DFT results

* LaYPt4Ni6 in Immm, no spin: DFT-r2SCAN mean density of states in a window of roughly ±0.4 eV centred on EF 0.997 states/eV per atom, total energy relative to the FM-initialised calculation 42.57 meV per Ni atom
* Nb4 Ti1 in I4/m: DFT-r2SCAN calculated density 7.813 g/cm3, mean distance to the closest neighbouring atom 2.812 Å, a-axis lattice constant 7.349 Å, cell parameter along the c axis 3.301 Å, mean bond length between the Nb site and its 8 nearest neighbours 2.842 Å
* Li2 Pb2 Se3 in C2/m: optB88-vdW shear modulus (VRH average) 15.61 GPa, VRH-averaged elastic modulus E 38.99 GPa, ν_VRH 0.249, polycrystalline longitudinal elastic wave velocity vl 2.771 km/s, shear sound speed (polycrystalline) 1.602 km/s
* Ag2 Hf1 S2 Se1 in C2/m, ε_[010] = +1%, uniaxial: DFT-r2SCAN hole conductivity effective mass (directional harmonic mean) 0.695 m_0, strain energy 0.441 meV/atom, tension-positive uniaxial stress 0.648 GPa
* Fe1 Ru2 V5 in I4/mmm, ε_[001] = +1%, uniaxial: DFT-r2SCAN cell volume per atom 12.8 Å3/atom
* C6H4F4Br2N2 in P-1: HSE06+D3 cell volume per atom 13.9 Å3/atom
* BaSrNi2Sn2 in Cm, +0.75% biaxial strain in the (001) plane: DFT-r2SCAN cell volume per atom 26.8 Å3/atom
* B6 Nb5 in Cmmm, -2.4% equibiaxial strain in (100), other strain components zero: mBEEF mean density of states in a window of roughly ±0.4 eV centred on EF 0.251 states/eV per atom
* L10 NiFe: DFT-PBEsol magnetic moment 1.57 μ_B/atom; vs measured: Fe0.5Ni0.5 (alloy, Fm-3m): saturation moment per atom = 1.69 μB (experimental value quoted from Swartzendruber et al.)
* Ag1 Au1 Cs2 P2 Rb2 in C2, [010], [100] shear strain component = +1.2%: DFT-HSE06 theoretical band gap 1.63 eV
* Mg2 O4 Pt1 in Cmmm: MACE-MPA-0 (machine-learned potential) K0 109 GPa
* Ag1 Au1 Cu8 in P2/m, at the lattice parameters of Pt8AgAu: MGGAC mean density of states in a window of roughly ±0.2 eV centred on EF 0.295 states/eV per atom
* S2 Se2 Sn1 Zr1 in P-3m1: mTASK hole conductivity effective mass (directional harmonic mean) 0.413 m_0
* P2 Sc1 Zr1 in R-3m: MACE-MPA-0 (machine-learned potential) E_f -1.46 eV per atom
* Mo2Co5NiAl4 in I4/mmm: DFT-PBEsol cell volume per atom 11.7 Å3/atom
* Hf2 O6 Sn1 Sr1 in R3: DFT-PBEsol lowest optical phonon frequency at Γ (imaginary shown as negative) 101.8 1/cm, average high-frequency dielectric constant 4.626, direction-averaged n(0) 2.151, birefringence n∥ − n⊥ relative to the optic axis -0.102